Simulation summary

AuSn2Sb in R3m, #160 by r²SCAN -> formation energy 0.0 eV per atom
PtBiSb in P213, #198 by r²SCAN -> DOS near E_F (about ±0.4 eV) 0.240 states/eV per atom
As4S3Te3, phosphorus replacing tellurium (P_Te) (6-fold site) in a sheet, 1/6 substitution by GGA-PBEsol -> cell length a 3.831 angstrom, cell length b 6.532 angstrom, thickness between the outermost atoms 6.638 angstrom, mean dopant-site bond length (CN = 6) 2.692 angstrom, relative change in area per atom -0.883 %
KPO2F2 (potassium difluorophosphate) in Pnma, #62, arsenic replacing phosphorus (As_P), 1/4 substitution by r²SCAN -> calculated largest spacing between adjacent energy levels near the Fermi level 5.165 eV, calculated ε(lowest unoccupied) − ε(highest occupied) 5.165 eV
La2AlGaO6 in P21/c by MACE-MPA-0 (machine-learned potential) -> shear sound speed (polycrystalline) 3.686 km s⁻¹, θ_D^el 538.7 K
roquesite (copper indium disulfide), iron replacing indium (Fe_In), 1/8 substitution by GGA-PBEsol (remark: doubtful: the moment doesn't fit the electron count, so bands are partly filled on this k-mesh) -> total magnetic moment per cell 4.772 μB, largest single-site spin moment (m_max) 3.277 μB
RhPdAs in P-62m, #189 by r²SCAN -> cell length a 6.446 angstrom, unit cell dimension c 3.717 angstrom, ρ 10.59 g/cm^3, average nearest-neighbor distance 2.469 angstrom, minimum nearest-neighbour distance 2.405 angstrom
SrMg2Pt(001) surface in Cmcm, #63, film thickness 8.1 Å by HSE06 -> E_vac − E_F 3.1 eV
Sc5RuPd4 in P4/mmm, #123 by GGA-PBEsol -> bulk modulus K 131 GPa
RbKH2I4 in I422, #97 by HSE06 -> calculated band gap 4.7 eV
TiSn2TaSe8 in C2/m, #12, neutral tin self-interstitial (Sn_i), 24-atom simulation cell by r²SCAN+D3(BJ) -> DOS near E_F (about ±0.4 eV) 0.347 states/eV per atom
LiSrZnF6(11-20) surface in P312, #149, film thickness 7.7 Å by GGA-PBEsol -> DOS near E_F (about ±0.2 eV) 0.873 states/eV per atom
Hf2VPd2Ni2As4 in Pm, #6 by vdW-DF2 -> DOS near E_F (about ±0.4 eV) 0.436 states/eV per atom, spin polarization near the Fermi level 24.03 %, largest single-site spin moment (m_max) 1.110 μB
Pb2OClI in C2/m, #12, fluorine replacing oxygen (F_O), 1/6 substitution by GGA-PBEsol (remark: doubtful) -> substitution energy E_sub -0.3 eV
Y2ZnGa3 in P3m1, #156 by r²SCAN -> cell length a 4.335 angstrom, unit cell dimension c 7.419 angstrom, ρ 6.220 g/cm^3, average nearest-neighbor distance 2.692 angstrom, minimum nearest-neighbour distance 2.508 angstrom
Ca2Pd2Ge(010) surface in C2/c, #15, film thickness 11.2 Å by r²SCAN+SOC -> DOS near E_F (about ±0.2 eV) 0.478 states/eV per atom
TeO3 (tellurium(VI) oxide) in C2/m, #12, two-dimensional (2D) nanosheet, 3 monolayers by optB88-vdW -> calculated band gap 2.6 eV; vs lab value: bulk TeO3 (VF3-type rhombohedral (phase I, beta-TeO3), R-3c): band gap = 3.25 eV (powder)
Cd4Hg2S3Se3 in Pmm2, #25, arsenic replacing selenium (As_Se) (site 1 of 3), 1/6 substitution by r²SCAN -> cell length a 4.212 angstrom, cell length b 4.216 angstrom, unit cell dimension c 18.40 angstrom, mean dopant-site bond length (CN = 4) 2.607 angstrom, volumetric strain based on volume per atom -0.222 %
YMnFeSi2(100) surface in I-4m2, #119, film thickness 3.8 Å by r²SCAN -> net magnetization 1.1 Bohr magnetons per atom
Y3IrAg2 in P-3m1, (10-10) surface, 17.1 Å film by PET-OMat-S (machine-learned potential) -> γ_surf 0.9 J/m2
Nb6WCN6 in P3m1, #156, tantalum replacing niobium (Ta_Nb) (site 2 of 6), Ta doping level: 5.56% by PBEsol+DMFT -> maximum dynamically screened moment of a d shell in the paramagnetic state 0.087 μB, maximum equal-time d-shell moment 1.619 μB
In3Ga3WO12 in R3 by GGA-PBEsol -> calculated largest spacing between adjacent energy levels near the Fermi level 2.126 eV, calculated ε(lowest unoccupied) − ε(highest occupied) 2.126 eV
Ti2Pt3Zn2(10-11) surface in R-3m, #166, film thickness 11.2 Å by r²SCAN+SOC -> γ_surf 1.9 J/m2
BaLaAu2Zn2 in P-3m1 by TM (remark: doubtful: it includes the strain energy of another functional's geometry) -> formation energy -0.5 eV per atom